{"compound": "CaCH2O3Cl", "space_group": "C2/m", "system": "+2% biaxial strain in the (001) plane", "method": "PBEsol", "V/N [A^3/atom]": 11.8, "measured": "unstrained CaCH2O3Cl (C2/m): volume 11.88 Å³/atom (diffraction)"}
{"compound": "M'-YTaO₄", "space_group": "P2/c, #13", "method": "PBEsol", "V/N [A^3/atom]": 12.1, "measured": "volume 12.22 Å³/atom (diffraction)"}
{"compound": "monoclinic Zr₂Ti₂Pt₃Si₅", "space_group": "C2, #5", "system": "constrained to the Zr₂Ti₂Ge₃Si₅ lattice", "method": "RPBE", "density of states within about 0.4 eV of the Fermi energy [states/eV per atom]": 0.679}
{"compound": "Au", "method": "PBEsol", "c44 [GPa]": 34.84, "measured": "C44 42.4 GPa (single crystal, 300 K)"}
{"compound": "Al2PSb", "space_group": "Cm", "method": "r2SCAN", "calculated bandgap energy [eV]": 0.00}
{"compound": "ZnGeO₃ ilmenite", "system": "P = 4.5 GPa", "method": "PBEsol", "calculated bandgap energy [eV]": 2.48}
{"compound": "monoclinic ScGaAl₂N₄", "space_group": "P2/m, #10", "method": "mBJ", "calculated lowest direct band-gap energy E_dir [eV]": 2.834}
{"compound": "Au5Sn", "space_group": "R32", "system": "+0.75% biaxial strain in the (0001) plane", "method": "PBEsol", "remark": "doubtful: the k-mesh, or the interpolation on it, may be too coarse", "V/N [A^3/atom]": 18.2, "measured": "unstrained Au5Sn (R32): volume 17.88 Å³/atom (diffraction)"}
{"compound": "Cu2CoSn", "space_group": "Fm-3m", "system": "at 2 GPa", "method": "LDA (VWN)", "density of states within about 0.2 eV of the Fermi energy [states/eV per atom]": 0.819, "avg. Fermi velocity vF [10⁵ m/s]": 3.830, "spin polarisation near the Fermi level [%]": -37.94, "maximum local spin moment [Bohr magnetons]": 0.698}
{"compound": "monoclinic TiHfCN", "space_group": "Cm, #8", "system": "[010] axis strained uniaxially by +1.5%", "method": "r2SCAN", "density of states within about 0.4 eV of the Fermi energy [states/eV per atom]": 0.274}
{"compound": "trigonal GaAlNSb", "space_group": "P3m1, #156", "method": "PBE", "ΔEf [eV atom⁻¹]": -0.19}
{"compound": "tetragonal RbAgCuBr₄", "space_group": "I4̄m2, #119", "method": "r2SCAN", "density of states within about 0.2 eV of the Fermi energy [states/eV per atom]": 0.186}
{"compound": "orthorhombic HfTiSi₂", "space_group": "Pmc2₁, #26", "system": "biaxially strained by -1% in the (001) plane", "method": "PBE", "V/N [A^3/atom]": 16.0}
{"compound": "rhombohedral CdZnSe₂", "space_group": "R3m, #160", "system": "biaxially strained by +2% in the (0001) plane", "method": "LDA", "V/N [A^3/atom]": 25.0}
{"compound": "B1 LiCl", "method": "PBE", "calculated lowest direct band-gap energy E_dir [eV]": 6.568, "measured": "band gap 9.4 eV (NaCl structure)"}
{"compound": "tetragonal Ag₅Cl₄Br", "space_group": "I4/mmm, #139", "method": "PBEsol", "bulk modulus B0 [GPa]": 55}